Computed values

Crystal & Space group & Functional & Volume per atom [Å^3/atom] & measured \\
\hline
orthorhombic AgIO₃ & #29 & vdW-DF-cx & 15.0 & volume = 15.94 Å³/atom (diffraction) \\
KV4O10 & Cmcm & HSEsol & 12.9 & volume = 13.26 Å³/atom (diffraction) \\
body-centered cubic Ta & - & DFT (LDA) & 17.2 & volume = 18.01 Å³/atom (diffraction) \\
Fe2Ge3 & P-4c2 & r2SCAN0 & 15.2 & - \\
hcp Cd & - & r2SCANh & 21.7 & volume = 21.59 Å³/atom (diffraction) \\
gamma′-Ni₃Al & - & PET-OMATPES (a learned potential that was trained on r2SCAN), at its own relaxed structure and not DFT's & 10.9 & - \\
D023 ZrAl₃ & - & PBE+D3 & 16.8 & volume = 17.26 Å³/atom (diffraction) \\
anti-ReO3 Cu₃N & - & optB88-vdW & 14.0 & volume = 13.87 Å³/atom (diffraction) \\
cubic GaN & - & vdW-DF3-opt2 & 11.6 & GaN (P63mc): volume = 11.52 Å³/atom (diffraction) \\
Na2WO4 & Fd-3m & LAK & 13.3 & volume = 13.59 Å³/atom (298 K, diffraction) \\
farringtonite Mg₃(PO₄)₂ & - & DFT-r2SCAN & 12.2 & volume = 10.99 Å³/atom (diffraction) \\
beta-CdTeO₃ & #62 & rVV10 & 15.5 & volume = 14.95 Å³/atom (293 K, diffraction) \\
monoclinic Ba₂CuTeO₆ & #12 & DFT-r2SCAN & 14.2 & Ba2CuTeO6 (I4/m): volume = 13.50 Å³/atom (diffraction) \\
orthorhombic Pb₄V₂O₄(Se₂O₅)(SeO₃)₄ & #43 & DFT-PBEsol & 15.1 & volume = 15.07 Å³/atom (296 K, diffraction) \\
NaSi3BO8 & P-1 & HSE06+D3 & 11.1 & volume = 11.30 Å³/atom (diffraction) \\
fluorite UO₂ & - & vdW-DF3-opt2 & 13.1 & volume = 13.63 Å³/atom (diffraction) \\